Calculations on HfO8TiV2 in Cmm2, orthorhombic (+1.2% [100] uniaxial strain) with MACE-MPA-0 (machine-learned potential) yield an E_strain of 1.217 meV per atom and a uniaxial tensile stress (negative in compression) of 2.954 GPa.
With HSE06, we obtain for C2SiTi in P3m1, trigonal a calculated E_gap of 1.7 eV.
With PET-OMAD-S (machine-learned potential), we obtain for AlCs2CuI6 in P4/mmm, tetragonal a polycrystalline shear modulus in the Voigt-Reuss-Hill approximation of 12.71 GPa, a Hill-averaged Young's modulus of 32.26 GPa, a second-order elastic constant C11 of 43.95 GPa, a second-order elastic constant C12 of 15.13 GPa, a second-order elastic constant C13 of 14.74 GPa and a second-order elastic constant C33 of 34.37 GPa.
With RPBE, we obtain for HfO6Pb2Ti in Pmm2, orthorhombic (+1.5% [010] uniaxial strain) a calculated minimum vertical band gap of 2.425 eV.
With rev-vdW-DF2, we obtain for demicheleite-(I) (BiIS) in Pnma, orthorhombic a calculated minimum vertical band gap of 1.720 eV. Experiment gives it a smallest direct gap of 1.63 eV (room-temperature photoluminescence peak).
Calculations on wurtzite GaN in P6_3mc, hexagonal (biaxial ε_∥ = -2%, (0001) plane) with r2SCAN yield an E_strain of 13.36 meV per atom and a mean in-plane normal stress in the tension-positive convention of -9.705 GPa.
Calculations on TaMo in Pm-3m (+3.6% shear strain between [001] and [110]) with PBE (remark: without LO-TO splitting) yield a highest optical phonon frequency at Γ of 225 cm^-1.
With PET-MAD-S 1.6 (machine-learned potential), we obtain for Si4Ta3Zr in Pm, monoclinic (remark: without LO-TO splitting) a highest optical phonon frequency at Γ of 462 cm^-1.
Calculations on GeZrO4 in R-3m with MACE-MPA-0+D3(BJ) (machine-learned potential) (remark: doubtful: it relaxed to a cell whose proportions differ from the given one's by over 8%) yield a frequency of the lowest Γ-point optical mode (negative values denote imaginary frequencies) of -106.5 cm^-1.
Calculations on BrH5K2Os in I4mm, tetragonal with PBEsol (remark: not the ground state; doubtful: it includes the strain energy of another functional's geometry) yield an enthalpy of formation of -0.2 eV atom⁻¹.
With PBE, we obtain for MoN2Nb in P-3m1, trigonal (remark: doubtful: it includes the strain energy of another functional's geometry) an enthalpy of formation of -0.7 eV atom⁻¹.
Calculations on Ti2W2C3N in Fmm2 with PBE yield an enthalpy of formation of -0.3 eV atom⁻¹.
With r2SCAN, we obtain for PbSiSb2 in P3m1 (remark: doubtful: it includes the strain energy of another functional's geometry) an enthalpy of formation of 0.3 eV atom⁻¹.
Calculations on Ni2SiO4 in Fd-3m (-1.2% biaxial strain in the (111) plane) with PBEsol yield a unit-cell edge length a of 7.990 Å, a ρ of 5.457 g cm⁻³, a mean nearest-neighbour (NN) spacing of 1.767 Å, a minimum first-shell coordination distance d_min of Si of 1.661 Å, a longest Si bond length in the first coordination shell of 1.663 Å and a strain along the (111) plane normal of 1.220 %. When unstrained Ni2SiO4 (γ (spinel), Fd-3m) is measured, a = 8.043 Å (296 K, X-ray diffraction) and the density is 5.348 g/cm³ (296 K, X-ray diffraction).
With PBEsol, we obtain for AlGa3N2P2 in Cm, monoclinic a unit-cell edge length a of 11.58 Å, a lattice parameter b of 3.507 Å, a c of 6.104 Å, a ρ of 4.444 g cm⁻³, a mean nearest-neighbour (NN) spacing of 2.042 Å and a lattice parameter β (conventional cell) of 100.4 deg.
Calculations on As2Ga3In3P4 in Cm, monoclinic with PET-OMAD-S (machine-learned potential) yield a frequency of the lowest Γ-point optical mode (negative values denote imaginary frequencies) of 51.37 cm^-1.
Calculations on HfSiC2 in P63mc (+3% uniaxial strain along [11-20]) with PBEsol yield a unit-cell edge length a of 3.354 Å, a c of 10.59 Å, a ρ of 7.293 g cm⁻³, a mean nearest-neighbour (NN) spacing of 1.941 Å, a minimum first-shell coordination distance d_min of Si of 1.850 Å and a longest Si bond length in the first coordination shell of 2.035 Å.
Calculations on CaHfPd7Hg3 in Pm (on the lattice of CaHfCu7Hg3) with PBEsol yield a density of states N(E) averaged over approximately E_F ± 0.4 eV of 0.381 states/eV per atom.
Calculations on HfIn2MgO6 in P-3m1, trigonal with r2SCAN yield a volume of 13 Å^3/atom.
Calculations on S2SeZn3 in Cm, monoclinic with r2SCAN yield a CBM effective mass of 0.18 mₑ.
Calculations on IMnNiP in P3m1, trigonal with PBE yield a volume of 19 Å^3/atom.
Calculations on FePtNi2 in P-3m1 with AM05 yield an enthalpy of formation of 0.0 eV atom⁻¹.
With SevenNet-0 (machine-learned potential), we obtain for a two-dimensional crystal of BiInSe3 (uniaxial strain ε_yy = +3.6%, y in-plane and ⊥ shortest lattice vector) an E_strain of 3.696 meV per atom and a uniaxial stress (tension positive) of 0.633 N/m.
Calculations on HfN6W5 in C2/m, monoclinic with PET-OMat-S (machine-learned potential) (remark: without LO-TO splitting) yield a highest optical phonon frequency at Γ of 659 cm^-1.
Calculations on S2W in P6_3/mmc, hexagonal (biaxial ε_∥ = +3.6%, (0001) plane) with GFN1-xTB (tight binding) yield a hole eff. mass (directional harmonic avg.) of 0.559 mₑ, an E_strain of 30.72 meV per atom and a mean in-plane normal stress in the tension-positive convention of 7.569 GPa. In experiments on S2W (single layer, P63/mmc), the hole mass is 0.4 m_e (monolayer, film, 110 K, ARPES).
With PET-MAD-S 1.6 (machine-learned potential), we obtain for C6NbTa2Ti3 in P3m1, trigonal a volume of 11 Å^3/atom.
Calculations on a two-dimensional crystal of PtSe4Sn with PBE yield an IP of 5.5 eV.
Calculations on ordered TiS0.5Se1.5 in P3m1, trigonal (at the lattice parameters of Mo2SSe3) with PBEsol yield a density of states N(E) averaged over approximately E_F ± 0.2 eV of 0.403 states/eV per atom.
With rigid-ion Morse (force field), we obtain for Ba2O5Zn3 in Immm, orthorhombic (pressure: 4 GPa) a volume of 14 Å^3/atom.
Calculations on a two-dimensional crystal of BiGe2S5Sb (+1.5% in-plane biaxial strain) with HSEsol (remark: doubtful) yield an E_vac − E_CBM of 5.2 eV.
With PBE+D3(BJ), we obtain for S8Se2Sn4Zr in P3m1, trigonal (biaxial ε_∥ = +1.5%, (0001) plane) a strain along the (0001) plane normal of -1.244 %.
With PBEsol, we obtain for beta-Ge3N4 in P6_3/m, hexagonal (biaxial ε_∥ = +1%, (0001) plane) a volume of 13 Å^3/atom.